Experimentally, MnF2 (rutile, P42/mnm) has an ordered moment of 5 μB (for Mn). MnF2 in P42/nmc, tetragonal was studied in r2SCAN+U, where its largest atomic moment equals 4.31 μB, its magnetisation equals 0.00 T and its lead of parallel spins over the best other order equals -8 meV per magnetic atom.
Within r²SCAN, CsCrTe2 in R-3m, rhombohedral is found to have a largest atomic moment of 3.30 μB, a magnetisation of 0.00 T and a lead of parallel spins over the best other order of -1 meV per magnetic atom.
As measured, Ni(OH)2 (P-3m1) has an ordered moment of 2 μB (beta, brucite type, powder, for Ni, neutron diffraction). Within r²SCAN, β-Ni(OH)2 is found to have a largest atomic moment of 1.68 μB, a magnetisation of 0.00 T and a lead of parallel spins over the best other order of -2 meV per magnetic atom.
Ti3In in Pm-3m, cubic was studied in r²SCAN, where its largest atomic moment equals 1.25 μB, its magnetisation equals 0.72 T, its size of the spin polarisation at Fermi level equals 27 % and its lead of parallel spins over the best other order equals 23 meV per magnetic atom.
Within r²SCAN, LaLuCo4 in F-43m, cubic (remark: the magnetic order is undecided) is found to have a largest atomic moment of 1.39 μB, a magnetisation of 0.49 T, a size of the spin polarisation at Fermi level of 86 % and a lead of parallel spins over the best other order of 4 meV per magnetic atom.
Within r²SCAN, Y2ThC3 in P-3m1, trigonal (remark: the magnetic order is undecided) is found to have a largest atomic moment of 0.47 μB, a magnetisation of 0.20 T, a size of the spin polarisation at Fermi level of 66 % and a lead of parallel spins over the best other order of 3 meV per magnetic atom.
Nb2AlB2 in Cmmm, orthorhombic was studied in r²SCAN (remark: the magnetic order is undecided), where its largest atomic moment equals 0.11 μB, its magnetisation equals 0.08 T, its size of the spin polarisation at Fermi level equals 6 % and its lead of parallel spins over the best other order equals 1.4 meV per magnetic atom.
Cu2FeGaS4 in I-4, tetragonal was studied in r2SCAN+rVV10, where its largest atomic moment equals 3.48 μB, its magnetisation equals 0.00 T and its lead of parallel spins over the best other order equals -76 meV per magnetic atom.